DFT results

Calculations on ordered W0.5Mo0.5S2 in P-6m2, no. 187 (4.5 GPa) with LDA yield a calculated band gap of 0.60 eV. Measurements on W0.5Mo0.5S2 (alloy, P63/mmc) at ambient pressure find a band gap of 1.4 eV (photoluminescence at ambient conditions). Calculations on Ba2CuMoSe6 in I4/m, no. 87 with PET-OMat-S (machine-learned potential) yield a volume of 26.7 Å³ per atom. Calculations on In2GaTl2Sb5 in Imm2, no. 44 with PBE yield an energy of formation of -0.02 eV per atom. With PBEsol, we obtain for ordered SnS0.375Se0.625 in C2/m, no. 12 (remark: doubtful: it includes the strain energy of another functional's geometry) an energy of formation of -0.45 eV per atom. Calculations on Fe2Co3Ni3 in R-3m, no. 166 with PW91 yield a net moment of 1.55 μB per atom. With PBE, we obtain for CaMgZnN2 in P2/c, no. 13 a mean electron mass of 0.18 electron masses. With PBE+D3(BJ), we obtain for AgGaSSe in P-6m2 (on the lattice of InGaSSe) a density of states within about 0.2 eV of the Fermi level of 0.392 states/eV per atom. Calculations on ordered Sn0.5Si0.5O2 in Cmmm, no. 65 (biaxial ε∥ = -3%, (001) plane) with PET-OMat-S (machine-learned potential) yield an energy relative to the unstrained cell of 23.64 meV/atom and a mean in-plane stress, positive in tension of -12.97 GPa. With MACE-MPA-0 (machine-learned potential), we obtain for HfNbO4 in P21/c, no. 14 a shear modulus (Hill average) of 72.76 GPa, a Young's modulus (Hill average) of 195.3 GPa, a Poisson's ratio (Hill average) of 0.342, a longitudinal speed of sound in a polycrystal of 6.402 km/s, a transverse speed of sound in a polycrystal of 3.135 km/s and an elastic Debye temperature of 451.2 K. Calculations on Sn2NS in P4/mmm, no. 123 with PBEsol yield a volume of 19.8 Å³ per atom. Calculations on PbAs2S2Te2 in R-3m with rVV10 yield an elastic constant C13 of 25.47 GPa, an elastic constant C33 of 47.06 GPa, an elastic constant C44 of 22.02 GPa, a Poisson's ratio (Hill average) of 0.257, a longitudinal speed of sound in a polycrystal of 3.467 km/s and a transverse speed of sound in a polycrystal of 1.984 km/s. With GFN1-xTB (tight binding), we obtain for ordered Hf0.25Ti0.75O2 in C222, no. 21 (+2.4% uniaxial deformation along [010]) (remark: doubtful) a mean electron mass of 1.22 electron masses.